With HSE06, we obtain for ScFe2CoC [P4/mmm] a volume of 13 Å³ per atom.
Calculations on InGaS2Se [Cmc2_1, orthorhombic] with PBEsol+D3(BJ) yield a volume of 22 Å³ per atom.
Calculations on lonsdaleite-type tin with LDA yield a volume of 34 Å³ per atom. In experiments on Sn (I41/amd), the volume is 27.05 Å³/atom (diffraction).
Calculations on GdSn [Pm-3m, cubic] with HSE06 yield a volume of 28 Å³ per atom.
Calculations on lithium scandate [R-3m, rhombohedral] with PBEsol yield a volume of 12 Å³ per atom.
With r2SCAN, we obtain for Sr2Pd4ZnPb3 [P-4m2, tetragonal] a volume of 24 Å³ per atom.
With PET-OMAD-S (machine-learned potential), we obtain for Pb3HgS3Se [R3m, rhombohedral] a volume of 25 Å³ per atom.
With EAM (force field), we obtain for TiMo4Al [C2/m] (-1.5% uniaxial strain along [001]) a volume of 16 Å³ per atom.
With r2SCAN, we obtain for Sr3Mg2Ag2As4 [P-3m1, trigonal] a volume of 25 Å³ per atom.
With PBEsol, we obtain for Cd2PbSiAs4 [I-42m, tetragonal] a volume of 26 Å³ per atom.
Calculations on HfAlNbN3 [P3m1, trigonal] with PET-OMat-S (machine-learned potential) yield a volume of 11 Å³ per atom.
With vdW-DF, we obtain for LaAuSe2 [Pnnm, orthorhombic] a volume of 30 Å³ per atom.
With MACE-MPA-0 (machine-learned potential), we obtain for Ag4Cd2Sn2SOTe6 [Cm] a volume of 31 Å³ per atom.
With r2SCAN+D3(BJ), we obtain for CH4N2Se [P21212] (at 3 GPa) a volume of 10 Å³ per atom.
With r2SCAN, we obtain for cotunnite (PbCl2) [Pnma] a volume of 27 Å³ per atom. When it is measured, the volume is 25.91 Å³/atom (diffraction).
With PBEsol, we obtain for PbMg5S6 [P3m1, trigonal] a volume of 24 Å³ per atom.
Calculations on Pb8SiC7 [P3m1, trigonal] (at p = 2 GPa) with r2SCAN+rVV10 yield a volume of 19 Å³ per atom.
Calculations on Tl4IrS4 [C2/m, monoclinic] with r2SCAN yield a volume of 23 Å³ per atom.
Calculations on Cu2HfSSe2 [C2/m] (+1.2% uniaxial strain along [010]) with MACE-MPA-0 (machine-learned potential) yield a volume of 21 Å³ per atom.
With PET-OMat-S (machine-learned potential), we obtain for HfTi2Fe3Rh3Ga3 [Imm2] a volume of 14 Å³ per atom.
Calculations on ordered Ba0.25Sr0.25Ca0.5S2 [P422, tetragonal] with PBEsol yield a volume of 22 Å³ per atom.
With BEEF-vdW, we obtain for Nb3MoRu2 [P4/mmm, tetragonal] (ε_biax = +2% in the (001) plane) a volume of 17 Å³ per atom.
With GAM, we obtain for ordered Zn0.5Hg0.5S0.25Se0.75 [P3m1, trigonal] (ε_biax = +0.8% in the (0001) plane) a volume of 28 Å³ per atom.
Calculations on K2TeCl4I2 [I4/mmm, tetragonal] with PET-OMat-S (machine-learned potential) yield a volume of 37 Å³ per atom.